InSbSe$_3$ in No. 62 | HISS | calculated direct band gap: 1.908 eV [expt.: band gap = 0.92 eV (optical measurement)]
wolframite NiWO$_4$, substitutional Sb impurity at the Ni site, substituted fraction x = 1/4 | r²SCAN (remark: not the ground state) | unit-cell parameter a: 4.732 angstrom | b-axis lattice constant: 5.688 angstrom | c lattice constant: 5.015 angstrom | average distance from the dopant site to its 6 nearest neighbors: 2.199 angstrom | relative change in volume per atom: 6.072 %
Hf$_3$Fe$_2$Cu in No. 123 | PBEsol | unit-cell parameter a: 3.091 angstrom | c lattice constant: 9.653 angstrom
SrInP in No. 129 | PBEsol | cell volume per atom: 27.9 A^3/atom
Sr$_6$Te$_4$SSe in No. 12 | MACE-MPA-0 (machine-learned potential) | Voigt–Reuss–Hill shear modulus: 22.24 GPa | Young's modulus (Voigt–Reuss–Hill average): 55.02 GPa | highest Γ-point phonon frequency of the simulation cell: 164.3 1/cm | ΔH$_{mix}$ relative to Sr$_6$S$_5$Se (C2/m) and Sr$_6$Te$_5$Se (C2/m): 19.43 meV/atom | isotropic Poisson ratio (VRH): 0.237 | polycrystalline P-wave velocity: 3.779 km s⁻¹
Sr$_2$CaSnTe$_4$ in No. 10, substitutional Al impurity at the Sn site, substituted fraction x = 1/4 | r²SCAN | substitution energy: 0.83 eV
B2 CoGa in No. 221, substitutional Zr impurity at the Ga site, substituted fraction x = 1/16 | r²SCAN | density of states within about 0.4 eV of the Fermi energy: 0.503 states/eV per atom | spin polarization around the Fermi energy: 12.73 % | net spin magnetisation per cell: 7.556 Bohr magnetons | maximum site-projected spin moment: 0.606 Bohr magnetons
Ir2InGa in P4/mmm | PBEsol | cell volume per atom: 15.1 A^3/atom
Ca$_3$Al$_2$P$_4$ in No. 15, substitutional Pb impurity at the Al site, substituted fraction x = 1/8 | LDA (remark: doubtful: it includes the strain energy of another functional's geometry) | substitution energy: 2.90 eV
NiIn6Bi2 in P-62m, (10-10) surface, 20.6 Å film | HISS | calculated electronic band gap: 0.00 eV
Zn$_5$Pb$_3$Si$_4$ in No. 215 | r²SCAN (remark: doubtful: the cell and its end members may not have kept one structure) | ΔH$_{mix}$ relative to Zn$_2$Si (Fm$\bar{3}$m) and Pb$_2$Si (Fm$\bar{3}$m): 168.3 meV/atom
Nb$_3$V$_4$Sn$_2$ in No. 164, neutral Nb on the vanadium site (next to 1 V), 36-atom supercell, elemental reference states | SevenNet-0 (machine-learned potential) | formation energy: 0.19 eV
Rh$_2$Al$_5$ in No. 194, substitutional Ga impurity at the Al site (next to 6 Al and 6 Rh), substituted fraction x = 1/20 | HSE06 | substitution energy: 0.61 eV
ZrTiTe$_4$ in No. 10 | LDA (remark: doubtful) | density of states within about 0.4 eV of the Fermi energy: 0.454 states/eV per atom
fluorite PaO$_2$, (1 1 0) surface, t$_{film}$ = 9.5 Å | PBEsol | density of states within about 0.2 eV of the Fermi energy: 1.259 states/eV per atom
RhPd$_3$ in No. 221, neutral Rh vacancy, 32-site supercell | r²SCAN | density of states within about 0.4 eV of the Fermi energy: 1.661 states/eV per atom
CrGeO$_4$ in No. 109 | r²SCAN+rVV10 | density of states within about 0.4 eV of the Fermi energy: 0.158 states/eV per atom | spin polarization around the Fermi energy: 99.07 % | maximum site-projected spin moment: 1.897 Bohr magnetons
Cd2HgSe2Te in Cm | r²SCAN | orientationally averaged effective hole mass (harmonic average): 0.117 m0
Nb$_7$Ir$_6$ in No. 166 | PBEsol | density of states within about 0.4 eV of the Fermi energy: 0.850 states/eV per atom
La3RhNi2Sn3 in P-62m, (10-10) surface, 6.4 Å film | HSE06 | vacuum work function: 2.58 eV
Hf$_5$TiN$_5$ in No. 12, (1 0 0) surface, t$_{film}$ = 14.1 Å | optB88-vdW | calculated electronic band gap: 0.00 eV
In$_3$GaP$_2$Sb$_2$ in No. 160 | mTASK | density of states within about 0.4 eV of the Fermi energy: 0.017 states/eV per atom
ZnAl$_2$Se$_4$ in No. 121, substitutional Sn impurity at the Al site, substituted fraction x = 1/10 | r²SCAN | substitution energy: 2.40 eV
Bi$_3$PS$_3$ in No. 11 | r²SCAN | unit-cell parameter a: 8.224 angstrom | b-axis lattice constant: 4.085 angstrom | c lattice constant: 11.61 angstrom
MgSn$_4$ZnO$_6$, neutral Zn on the Sn site (site 2 of 4) in a sheet, 36-site supercell | LDA (remark: doubtful) | electron affinity χ: 2.56 eV
Fe$_8$Pt in No. 139 | r²SCAN | magnetic moment: 2.48 μB/atom
TiPt2S2Se4 in P-3m1, neutral Se vacancy (site 2 of 2), 36-atom cell, from the pure elements | r²SCAN (remark: doubtful: it includes the strain energy of another functional's geometry) | formation energy: 1.74 eV
Cd3Hg2S5 in Imm2, (100) surface, 8.3 Å film | r²SCAN | E$_{surf}$: 0.36 J/m2
Sr$_3$Fe$_2$SnO$_9$ in No. 147, neutral Fe vacancy, 45-site supercell | r²SCAN | mean radial displacement of the defect's first coordination shell (positive outward): 0.201 angstrom | maximum host-atom displacement Δr$_{max}$: 0.268 angstrom
Sc$_2$ZrGaN in No. 123, neutral Zr vacancy, 30-atom supercell, elemental reference states | mBEEF (remark: doubtful: it includes the strain energy of another functional's geometry) | formation energy: 1.36 eV
NaMg$_2$AlSe$_3$S in No. 8 | PBEsol | compression modulus: 40 GPa
Co$_2$B in No. 140 | PBEsol | unit-cell parameter a: 4.902 angstrom | c lattice constant: 4.186 angstrom [expt.: a = 5.016, c = 4.221 Å (C16 type)]